Simulation summary

According to HSE12, orthorhombic W$_{5}$Co (Cmmm, orthorhombic) has a theoretical electronic band gap of 0.00 eV.
According to DFT-LDA, X2-yttrium oxyorthosilicate ((010) plane strained biaxially by +1%) has a theoretical electronic band gap of 4.74 eV. Measurements on unstrained Y2SiO5 (C2/c) find an optical gap of 6.69 eV (8 K).
At the HSE03+SOC level, monoclinic TiRh$_{2}$Al$_{5}$ (Cm, monoclinic) (+0.8% uniaxial deformation along [001]) shows a theoretical electronic band gap of 0.00 eV.
At the HSE06 hybrid DFT level, monoclinic Mg$_{4}$La$_{4}$N$_{4}$SO$_{3}$ (Cm, monoclinic) shows a theoretical electronic band gap of 1.91 eV.
According to v2-sregTM, ZrTi3N2 (Imma) has a theoretical electronic band gap of 0.00 eV.
At the r2SCAN meta-GGA level, trigonal Nb$_{2}$Ta$_{4}$Mo$_{3}$ (P$\bar{3}$m1, trigonal) shows a theoretical electronic band gap of 0.00 eV.
According to HISS, NiGe (C2/m) has a theoretical electronic band gap of 0.00 eV.
At the HSE06 hybrid DFT level, orthorhombic Ce$_{3}$Pt$_{4}$Ge$_{2}$Si$_{2}$ (Immm, orthorhombic) (at 4.5 gigapascals) shows a theoretical electronic band gap of 0.00 eV.